Calculated properties

PtVSi(110) (space group F-43m) (thickness t = 4.1 Å) was studied in GGA-PBEsol, where its largest local spin magnetic moment μ_spin equals 0.984 μB.
cadmium chromium sulfide thiospinel was studied in PBE+U, where its largest local spin magnetic moment μ_spin equals 3.120 μB. In the lab, it shows an ordered moment of 3 μB (normal cubic spinel, single crystal, for Cr, 2 K, SQUID magnetometry).
Within DFT-LDA, BiMn2SbSe4I2 (space group Cm) is found to have a largest local spin magnetic moment μ_spin of 4.613 μB and an alloy formation enthalpy from the C2/m parent compounds MnSbSe2I and MnBiSe2I of 0.307 meV/atom.
Within rev-vdW-DF2, a sheet of rhombohedral CrCl3 (space group R-3) (1 layer) is found to have a largest local spin magnetic moment μ_spin of 2.843 μB.
Within GGA-PBEsol, Bi2GdO4I (space group P4/mmm) is found to have a largest local spin magnetic moment μ_spin of 6.777 μB.
A 2D sheet of VHfS4 (space group C2/m) (1-layer-thick film) was studied in HSE, where its largest local spin magnetic moment μ_spin equals 0.996 μB.
A 2D sheet of NiBr2 (nickel bromide) (space group R-3m) (1-layer-thick film) was studied in DFT-LDA, where its largest local spin magnetic moment μ_spin equals 1.346 μB.
A S(W)⁰ center in a sheet of WSSe (cell size N_atoms = 36) was studied in GGA-PBE, where its largest local spin magnetic moment μ_spin equals 0.174 μB.